Benchmark for C18H10F6 (P-1)

### Volume
| source | value | notes |
|---|---|---|
| LDA | 9.207 Å³/atom | calculated |
| HSE06+D3 | 10.3 Å³/atom | calculated |
| r2SCAN+D3(BJ) | 9.954 Å³/atom | calculated |
| r2SCAN+rVV10 | 9.79 Å³/atom | calculated |
| rVV10 | 9.956 Å³/atom | calculated |
| lab | 10.45 Å³/atom | 183 K, diffraction |